Calculated properties

crystal; symmetry; system; experimental value; method; result
Mg2ZnTe3 (magnesium zinc telluride); Cc, no. 9; -; -; HSE06; computed Eg (direct) 2.850 eV
InSiTe3; P-31m, no. 162; -2.4% uniaxial strain along [1-100], other dimensions held; -; optB88-vdW; computed Eg (direct) 0.626 eV
AuInS2 (gold indium sulfide); R-3m, no. 166; +1% uniaxial strain along [0001]; -; HSE06; computed Eg (direct) 1.965 eV
MgSe; P4/nmm; -; MgSe (zinc blende, F-43m): band gap 4.05 eV (300 K); r2SCAN+D3(BJ); computed Eg (direct) 2.761 eV
InGa2AlSb4 (indium gallium aluminum antimonide); Amm2, no. 38; -; -; DD-r2SCANH; computed Eg (direct) 0.714 eV
ZnV2O6 (zinc vanadium oxide); C2, no. 5; +5.4% shear strain between [010] and [001]; unstrained ZnV2O6 (C2/m): smallest direct gap 2.6 eV (powder, diffuse reflectance); HSE06; computed Eg (direct) 4.140 eV
Rb2TeCl4I2; I4/m, no. 87; -; -; WC; computed Eg (direct) 2.270 eV
AsFCl2; Cm; at 4.5 GPa; -; HSE06+D3(BJ); computed Eg (direct) 4.579 eV
W3MoS8 (tungsten molybdenum sulfide); P-6m2, no. 187; -; Mo0.25W0.75S2 (alloy, P63/mmc): band gap 2.27 eV (1 layer, 300 K, scanning tunnelling spectroscopy); MN12-SX; computed Eg (direct) 1.824 eV
SrCaTi2N4 (strontium calcium titanium nitride); P4mm, no. 99; -; -; DSH; computed Eg (direct) 2.228 eV
Al4P2AsSb; I-4, no. 82; -; -; HSE06; computed Eg (direct) 1.841 eV
Fr2NbOF5; I4mm; -4.5% uniaxial strain along [100]; -; DD-r2SCANH; computed Eg (direct) 9.160 eV
high-temperature hexagonal BaAl2O4; -; +1.8% shear strain between [1-100] and [0001]; unstrained BaAl2O4 (P63): band gap 5.8 eV (approximate); HSE06; computed Eg (direct) 5.793 eV
TiRhAs (titanium rhodium arsenide); F-43m, no. 216; -1% uniaxial strain along [111]; -; GW (G0W0 from HSE06); computed Eg (direct) 2.196 eV
AgCu2VSe4 (silver copper vanadium selenide); P-42m, no. 111; -; -; HISS+SOC; "computed Eg (direct) 2.198 eV; direction-averaged hole mass mh (harmonic mean) 0.620 mₑ; arithmetic mean of the Voigt and Reuss shear moduli 14.77 GPa; VRH Young's modulus 37.54 GPa; C11 60.68 GPa; C12 12.89 GPa"
CsAcO2 (cesium actinium oxide); P63/mmc, no. 194; -; -; LDA (VWN); computed Eg (direct) 2.788 eV
MgCdZn2S4 (magnesium cadmium zinc sulfide); R3m, no. 160; -1.2% uniaxial strain along [11-20]; -; B1WC; computed Eg (direct) 2.633 eV
InAlO3 (indium aluminum oxide); R3m, no. 160; +1.5% uniaxial strain along [11-20]; -; r2SCAN+rVV10; computed Eg (direct) 3.082 eV
Tl3VSe4 (thallium vanadium selenide); I-43m, no. 217; +4.5% biaxial strain in the (111) plane; -; PBEsol; computed Eg (direct) 1.352 eV
chalcopyrite AgAlSe2; I-42d, no. 122; at 1 GPa; AgAlSe2 (I-42d) at ambient pressure: band gap 2.7 eV (powder, diffuse reflectance); HISS+SOC; computed Eg (direct) 2.786 eV
Na2PtSe2 (sodium platinum selenide); Cmc21, no. 36; +2.4% uniaxial strain along [010], other dimensions held; -; HSE06; "computed Eg (direct) 2.438 eV; strain energy Es 1.785 meV per atom; uniaxial stress (+ tensile, − compressive) 1.013 GPa"
CsPbI3 (cesium lead iodide); R-3c, no. 167; -; -; HSE06; computed Eg (direct) 2.256 eV
In2AlPAs2; Cm, no. 8; -; -; vdW-DF3-opt2; computed Eg (direct) 0.416 eV
SrBi2O4 (strontium bismuth oxide); C2/m, no. 12; -1% uniaxial strain along [001]; -; HSE06+D3(BJ); "computed Eg (direct) 3.813 eV; strain energy Es 0.188 meV per atom; uniaxial stress (+ tensile, − compressive) -0.370 GPa"
Al2PSb; R3m, no. 160; at 2 GPa; -; PBE0-1/3; computed Eg (direct) 2.481 eV
rock-salt CsBr; Fm-3m; -; CsBr (CsCl type, Pm-3m): band gap 7.3 eV (mostly low-temperature values); DD-r2SCANH; computed Eg (direct) 7.309 eV
NaCu2PSe4; I-42m, no. 121; -; -; vdW-DF-cx; computed Eg (direct) 0.945 eV
InAlN2 (indium aluminum nitride); P-4m2, no. 115; -; Al0.5In0.5N (alloy, wurtzite, P63mc): optical gap 2.56 eV (film, sputtered on sapphire, degenerate n-type 10^20-10^21 cm-3, Burstein-Moss shifted); HSE06@PBE; computed Eg (direct) 2.253 eV
NaLi2BiI6 (sodium lithium bismuth iodide); R3, no. 146; +3% biaxial strain in the (0001) plane, other dimensions held; -; r2SCAN; computed Eg (direct) 3.072 eV
In4GaP4As; I-4m2, no. 119; at 0.5 GPa; -; DSH; computed Eg (direct) 1.361 eV
La2S2Te; Immm, no. 71; -; -; r2SCAN0; computed Eg (direct) 3.967 eV
TiIrP (titanium iridium phosphide); F-43m, no. 216; -; -; HSE06; computed Eg (direct) 2.175 eV